DFT results

NbInO3 [R3m, No. 160] was studied in DFT-PBEsol, where its volume equals 13 Å³/atom.

Within DFT (LDA), BiSnSbTe4 [R3m, No. 160] is found to have a volume of 31 Å³/atom.

Within DFT-PBEsol, HfSnPbCaO6 [Pmm2, No. 25] is found to have a volume of 14 Å³/atom.

HgTe [P3221] was studied in SevenNet-0 (machine-learned potential), where its volume equals 33 Å³/atom. In the lab, HgTe (F-43m) shows a volume of 34.01 Å³/atom (diffraction).

Within rev-vdW-DF2, Hf3SeS5 [P31m, No. 157] is found to have a volume of 22 Å³/atom.

LaAsTe [Pnma, No. 62] was studied in DFT-r2SCAN, where its volume equals 29 Å³/atom. In the lab, it shows a volume of 28.05 Å³/atom (153 K, diffraction).

NiCo5Mg12 [C222, No. 21] was studied in MACE-MPA-0 (machine-learned potential), where its volume equals 17 Å³/atom.

Zn2SeS [P-4m2, No. 115] was studied in DFT-PBEsol, where its volume equals 21 Å³/atom.

Within PET-OMAD-S (machine-learned potential), Al2Ga2InAsSb4 [C2, No. 5] is found to have a volume of 29 Å³/atom.

Within DFT-PBE, InAlSc2N4 [Cm, No. 8] is found to have a volume of 11 Å³/atom.

Within DFT-PBE, wolfram (W) is found to have a volume of 16 Å³/atom. As measured, it has a volume of 15.85 Å³/atom (298 K, diffraction).

Within MACE-MPA-0 (machine-learned potential), LuGaAl2O6 [R3] is found to have a volume of 10 Å³/atom.

Hf3Ge2 [P4/mbm, No. 127] was studied in PET-OMat-S (machine-learned potential), where its volume equals 19 Å³/atom.

GeSiO4 [I4_1md, No. 109] was studied in SevenNet-0 (machine-learned potential), where its volume equals 9 Å³/atom.

Within rVV10, SnSb2Te4 [R-3m, No. 166] is found to have a volume of 34 Å³/atom. As measured, it has a volume of 31.94 Å³/atom (diffraction).

Li4CaN2 [I41/amd] was studied in MACE-MPA-0+D3(BJ) (machine-learned potential), where its volume equals 12 Å³/atom.

trirutile-type magnesium ditantalate was studied in DFT-PBE, where its volume equals 12 Å³/atom. In experiments on it, the volume is 11.38 Å³/atom (diffraction).

Cd8TeSe7 [P3m1, No. 156] was studied in bond-order (force field), where its volume equals 28 Å³/atom.

Within MACE-MPA-0 (machine-learned potential), TiZrSr2O6 [I4/m, No. 87] is found to have a volume of 13 Å³/atom.

Within DFT-PBEsol, Ti2LiO4 [Imm2, No. 44] is found to have a volume of 10 Å³/atom. Experimentally, Ti2LiO4 (Fd-3m) has a volume of 10.55 Å³/atom (diffraction).

Within PET-OMat-S+D3(BJ) (machine-learned potential), SnSiC2 [P-4m2] is found to have a volume of 13 Å³/atom.

Within DFT-r2SCAN, Al2AsSb [P3m1, No. 156] is found to have a volume of 26 Å³/atom.

AlScN2 [C2/m, No. 12] was studied in DFT-PBE, where its volume equals 10 Å³/atom.

Within DFT-PBE, lanthanum lutetium oxide (LaLuO3) [P3m1, No. 156] is found to have a volume of 15 Å³/atom.

NaAuPb [Fmmm] was studied in DFT-r2SCAN, where its volume equals 24 Å³/atom.

chalcopyrite CuBSe2 [I-42d, No. 122] was studied in DFT (LDA), where its volume equals 16 Å³/atom.

Within PBE+D3(BJ), GaInSSe [P6_3mc, No. 186] is found to have a volume of 25 Å³/atom.

Within MACE-MPA-0 (machine-learned potential), PbLi3KO4 [P-1, No. 2] is found to have a volume of 13 Å³/atom. Experiment gives it a volume of 12.34 Å³/atom (diffraction).

CoMg3Si2O8 [Pmc2_1, No. 26] was studied in DFT-PBEsol, where its volume equals 10 Å³/atom.

Ga2In3P3As2 [Imm2, No. 44] was studied in DFT-PBEsol, where its volume equals 24 Å³/atom.

ReGe2 [C2/m, No. 12] was studied in SevenNet-0 (machine-learned potential), where its volume equals 16 Å³/atom.

SnPbSSe [P3m1, No. 156] was studied in DFT-PBEsol, where its volume equals 27 Å³/atom.